| Formula | Space group | Case | Method | Remark | Result | measured |
|---|---|---|---|---|---|---|
| ordered Sn$_{0.5}$Si$_{0.5}$O$_{2}$ | Pmn2$_{1}$ | (001)-plane biaxial strain: -2.4% | DFT (PBE) | - | longest distance from Si to its first shell of neighbours 1.888 Å; strain normal to the (001) plane 2.672 % | - |
| AlGa₂InO₆ | #164 | - | DFT (PBE) | - | hole mass (harmonic mean over directions) 1.687 m_e | - |
| HfGeSi$_{4}$N$_{8}$ | F-43m | - | GFN1-xTB (tight binding) | - | mean electron effective mass 0.41 electron masses | - |
| AgCu2Sn | R-3m | at 3 GPa | DFT (r2SCAN) | - | volume 15.4 Å³ per atom | - |
| Pr$_{4}$RuFe$_{3}$Si$_{4}$ | P-4m2 | - | DFT (PBE) | - | volume 19.9 Å³ per atom | - |
| Co$_{4}$Cu$_{3}$Al$_{7}$ | P3m1 | uniaxial strain ε = +1.6% along [11-20] | MACE-MPA-0 (machine-learned potential) | - | volume 13.1 Å³ per atom | - |
| SrLa$_{2}$SnO$_{6}$ | P2$_{1}$/c | external pressure of 1.5 GPa | DFT (PBEsol) | - | mean electron effective mass 0.51 electron masses | - |
| NbMoN$_{2}$ | P-3m1 | external pressure of 15 GPa | DFT (r2SCAN) | - | volume 10.1 Å³ per atom | - |
| A15 trivanadium silicide | - | at the lattice parameters of V$_{3}$Ge | DFT (r2SCAN) | without LO-TO splitting | highest zone-center phonon frequency 327 cm⁻¹ | - |
| TiVMoSi$_{6}$ | P2 | - | DFT (PBEsol) | - | formation energy -0.62 eV per atom | - |
| ZnAl2GeO6 | P-6m2 | at 4.5 GPa | r2SCAN+D3(BJ) | - | calculated band gap 0.00 eV | - |
| HfV$_{3}$N$_{4}$ | P4/mmm | - | DFT (PBEsol) | - | formation energy -1.24 eV per atom | - |
| delafossite CuRhO$_{2}$ | - | - | DFT (PBEsol) | - | lattice constant a 3.070 Å; lattice constant c 16.95 Å; density 7.143 g/cm³; mean distance to the nearest neighbour 1.879 Å; shortest distance from O to its first shell of neighbours 1.827 Å; longest distance from O to its first shell of neighbours 2.034 Å | a = 3.075, c = 17.165 Å (diffraction) |
| VPtNi | Imm2 | - | DFT (PBE) | - | density of states within about 0.2 eV of the Fermi level 0.792 states/eV per atom; mean Fermi velocity 3.626 10⁵ m/s | - |
| ordered In$_{0.375}$Al$_{0.625}$As | Cm | - | DFT (PBEsol) | - | density 4.539 g/cm³; mean distance to the nearest neighbour 2.483 Å; lattice constant a 26.98 Å; lattice constant b 4.120 Å; lattice constant c 7.127 Å; β of the conventional cell 95.02 ° | - |
| Sr$_{3}$IrCr$_{2}$O$_{9}$ | C2/c | - | PBE+U | - | largest spin moment on one atom 2.770 μB | - |